We ran hybrid DFT (HSE06) on Li₂PdO₂ in Immm and found that its calculated energy gap is 3.21 eV. We ran DFT-PBE on Rb₂LaIO₆ in Fm-3m and found that its volume is 16.2 Å^3/atom. We ran r²SCAN+U on FrFeF₃ in C2/c and found that its volumetric mass density is 5.77 g/cm^3 and its energy above the convex hull of competing phases is 19 meV atom⁻¹. When Li2HgO2 in R-3 is calculated with DFT (r2SCAN), the volumetric mass density is 6.16 g/cm^3, the energy above the convex hull of competing phases is 111 meV atom⁻¹ and the E_coh is 3.23 eV/atom. When KYTe2 in R-3m is calculated with HSEsol, the calculated direct band gap is 2.97 eV, the volumetric mass density is 4.62 g/cm^3 and the energy above the convex hull of competing phases is -148 meV atom⁻¹. When Rb₃AsTe₃ in P-1 is calculated with r²SCAN+rVV10, the heat of formation is -0.85 eV/atom. When CaLuAgTe₃ in R3m is calculated with DFT (r2SCAN), the heat of formation is -1.28 eV/atom. When MgWN₂ in P6₃/mmc is calculated with DFT-PBE, the heat of formation is -0.80 eV/atom. We ran DFT (r2SCAN) on CsCl-type AuZn and found that its volume is 15.6 Å^3/atom. Measurements on it find a volume of 16.23 Å³/atom (diffraction). We ran DFT (r2SCAN) on Na₃Fe₄O₈ in P1 and found that its volume is 14.3 Å^3/atom. We ran DFT-PBE on Ti₃NbAl₂ in P-3m1 and found that its shear modulus is 60.7 GPa and its E is 157 GPa. When Na2ScTl in Fm-3m is calculated with DFT (r2SCAN), the heat of formation is 0.20 eV/atom. We ran DFT-PBE on indium diiodide in I4₁ and found that its heat of formation is -0.52 eV/atom. When Rb₂Li₄Te₃ in I4/mmm is calculated with DFT (r2SCAN), the calculated direct band gap is 3.05 eV. We ran r²SCAN+rVV10 on cobalt trifluoride in Imma and found that its heat of formation is -2.13 eV/atom. Measurements on CoF3 (hexagonal, R-3c) find a formation enthalpy of -789.9 kJ/mol (298 K). When β-magnesium silver antimonide is calculated with DFT (r2SCAN), the shear modulus is 18 GPa and the E is 49 GPa. Experimentally, MgAgSb (I-4c2) has a Young's modulus of 55 GPa (polycrystal, nanostructure, indentation).